DFT results

hexagonal NiPtSi in P$\bar{6}$2m | DFT (r2SCAN) | net moment 0.00 μB per atom
cubic Ca$_{15}$PbO$_{16}$ in Im$\bar{3}$m | hybrid DFT (HSE06) | net moment 0.00 μB per atom
trigonal Ti$_2$In$_2$N in P$\bar{3}$m1 | DFT (r2SCAN) | density 6.96 g/cm³ | cohesive energy 4.63 eV/atom | states at Fermi level 0.896 per eV per atom
rhombohedral Mg$_3$Ti$_4$ReN$_8$ in R$\bar{3}$m | DFT (r2SCAN) | density 6.09 g/cm³ | cohesive energy 5.76 eV/atom | states at Fermi level 0.18 per eV per atom
Fe3NiAl4 in Pmma | DFT (r2SCAN) | largest atomic moment 2.11 μB | magnetisation 0.00 T | size of the spin polarisation at Fermi level 0.00 % | lead of parallel spins over the best other order -34 meV per magnetic atom
SiTeS in P21/c | r2SCAN+rVV10 | energy of formation -0.40 eV per atom
tetragonal CdAl$_2$SnAs$_4$ in I$\bar{4}$ | hybrid DFT (HSE06) | calculated least direct gap 1.21 eV
monoclinic Sr$_2$Ga$_2$O$_5$ in P2$_1$/c | DFT (r2SCAN) | net moment 0.00 μB per atom
tetragonal scandium disilicate in P4$_1$2$_1$2 | DFT (r2SCAN) | volume 10.7 Å³ per atom [experiment: Sc2Si2O7 (C2/m): volume 11.47 Å³/atom (diffraction)]
WB2O6 in P2/c | DFT (r2SCAN) | shear modulus 32 GPa | Young's modulus 75 GPa
tetragonal Be$_2$BPN$_4$ in I$\bar{4}$ | hybrid DFT (HSE06) | bulk modulus in HSE06 281 GPa | shear modulus in HSE06 243 GPa | Young's modulus in HSE06 566 GPa
tetragonal La$_4$SnSb$_2$ in I$\bar{4}$2d | DFT (r2SCAN) | density 6.53 g/cm³ | energy above competing phases 5 meV/atom | cohesive energy 4.64 eV/atom | states at Fermi level 1.02 per eV per atom
monoclinic rubidium dichromate in C2/c | DFT (r2SCAN) | electronic permittivity by r2SCAN 2.77
monoclinic Tl$_6$HgTcP$_8$O$_{16}$F$_{16}$ in C2/m | hybrid DFT (HSE06) | calculated band gap 3.11 eV
NaY2CuSe4 in Cmcm, (011) surface | DFT (r2SCAN) | surface energy 0.56 J/m²
monoclinic CuAl$_3$Si$_2$O$_9$ in Cm | rev-vdW-DF2 | volume 11.1 Å³ per atom
tetragonal silver gallium selenide (001) surface in P$\bar{4}$m2 | r2SCAN+rVV10 (remark: may be polar) | surface energy 1.14 J/m²
ZrBr2 in P-1 | r2SCAN+rVV10 | bulk modulus 27 GPa
Pt2In3 in P-3m1 | DFT (r2SCAN) | shear modulus 35 GPa | Young's modulus 96 GPa
monoclinic SbO$_2$(OH)·H$_2$O in P2$_1$ | r2SCAN+rVV10 | net moment 0.00 μB per atom
orthorhombic selenium dioxide in P2$_1$2$_1$2$_1$ | r2SCAN+rVV10 | calculated band gap 3.81 eV
hexagonal Sc$_3$Ti$_2$Ge$_3$ in P6$_3$/mcm | DFT (r2SCAN) | energy of formation -0.85 eV per atom
double perovskite strontium nickel molybdate in I4/m | r2SCAN+U | calculated band gap 2.58 eV [experiment: Sr2NiMoO6 (I4/m): band gap 2.1 eV (nanostructure, optical absorption)]
CsBa2Nb3O10 in P4/mmm | DFT (r2SCAN) | net moment 0.00 μB per atom
Ca2U3O4Cl14 in P-1 | r2SCAN+rVV10 | density 3.76 g/cm³ | cohesive energy 4.65 eV/atom
half-Heusler TaFeSb in F-43m | DFT (r2SCAN) | density 11.51 g/cm³ | energy above competing phases -55 meV/atom | cohesive energy 5.24 eV/atom
hexagonal Hf$_5$In$_2$B$_8$ in P$\bar{6}$m2 | DFT-PBEsol | bulk modulus 184 GPa
YAg3Si2O7 in P63/m, (10-10) surface | DFT (r2SCAN) | ionization potential 6.22 eV
full-Heusler Fe$_2$VSi | DFT (r2SCAN) | shear modulus 132 GPa | Young's modulus 326 GPa
orthorhombic Bi$_{12}$NiGa$_{11}$O$_{48}$ in Cmmm | hybrid DFT (HSE06) | calculated band gap 1.14 eV
GdHf16V(CN2)9N18 in Cm | DFT (r2SCAN) | energy of formation -1.23 eV per atom
monoclinic NaCa$_6$O$_6$(O$_2$) in P2$_1$/c | r2SCAN+U (remark: the magnetic order is undecided) | net moment 0.07 μB per atom